First-principles data

monoclinic BaPd$_2$S$_4$ in P2$_1$/m, +0.8% (001) biaxial strain by DFT (PBEsol) => volume 21.6 Å³/atom
CrSn2O6 in P42/mnm, -0.8% uniaxial strain along [110] by MACE-MPA-0 (machine-learned potential) => volume 11.6 Å³/atom
InAlBSb3 in P1, Cm order with 71% unlike pairs by PET-OMat-S (machine-learned potential) => volume 27.6 Å³/atom
cubic germanium selenide in Pm$\bar{3}$m by WC => volume 19.7 Å³/atom; vs experiment: GeSe (Pnma): volume = 22.57 Å³/atom (diffraction)
cubic UNi$_2$Sn by hybrid DFT (HSE06) => volume 16.8 Å³/atom; vs experiment: volume = 17.05 Å³/atom (diffraction)
tetragonal BaMgPH in P4/nmm by hybrid DFT (HSE06) => volume 22.0 Å³/atom
orthorhombic Ti$_4$MoCo in Cmmm by MACE-MPA-0 (machine-learned potential) => volume 15.2 Å³/atom
tetragonal Sr$_2$TaO$_4$ in I4/mmm by PET-MAD-S 1.6 (machine-learned potential) => volume 14.5 Å³/atom
monoclinic CaFeCl$_5$ in C2/c by DFT (PBEsol) (remark: not the ground state) => volume 25.0 Å³/atom
rhombohedral NaRuBiSbO$_6$ in R3 by DFT (r2SCAN) => volume 13.1 Å³/atom
tetragonal Au$_2$AgIn in I4/mmm by hybrid DFT (HSE06) => volume 18.5 Å³/atom
tetragonal Mg$_4$SSe$_2$Te in I$\bar{4}$2m by DFT (r2SCAN) => volume 26.9 Å³/atom
cubic SrWF$_6$ in Fm$\bar{3}$m, Fm-3m starting geometry by BEEF-vdW => volume 21.9 Å³/atom
orthorhombic MgCu$_2$GeTe$_4$ in Fmm2 by DFT (r2SCAN) => volume 28.4 Å³/atom
rhombohedral Sc$_4$SeTe$_2$ in R$\bar{3}$m by DFT (PBEsol) => volume 23.5 Å³/atom
hexagonal HfZrCu$_2$Ga$_2$ in P$\bar{6}$m2, uniaxial [0001] strain of +1% by DFT (r2SCAN) => volume 16.3 Å³/atom
orthorhombic Zr$_4$P$_3$O in Cmmm by DFT (LDA) => volume 16.2 Å³/atom
trigonal CoPtNi in P3m1 by DFT (PBEsol) => volume 12.3 Å³/atom
monoclinic C$_{16}$H$_{12}$O$_2$ in P2$_1$/c by SevenNet-l3i5+D3(BJ) (machine-learned potential) => volume 9.3 Å³/atom; vs experiment: volume = 9.68 Å³/atom (296 K, diffraction)
Ag3AsS4 in Pmn21, +2% biaxial strain in the (100) plane by hybrid DFT (HSE06) => volume 23.4 Å³/atom; vs experiment: unstrained Ag3AsS4 (Pmn21): volume = 22.33 Å³/atom (diffraction)
ScIrNiGa in P63mc by DFT (r2SCAN) => volume 15.5 Å³/atom
tetragonal Pt$_3$In in I4/mmm by hybrid DFT (HSE06) => volume 16.2 Å³/atom; vs experiment: Pt3In (Pm-3m): volume = 15.86 Å³/atom (diffraction)
monoclinic ordered TiSi$_{0.75}$Ge$_{0.25}$ in P2/m, uniaxial [100] strain of +3% by PET-OMAD-S (machine-learned potential) => volume 14.7 Å³/atom
rhombohedral NaLiCa$_2$Cl$_6$ in R3 by DFT (r2SCAN) => volume 24.7 Å³/atom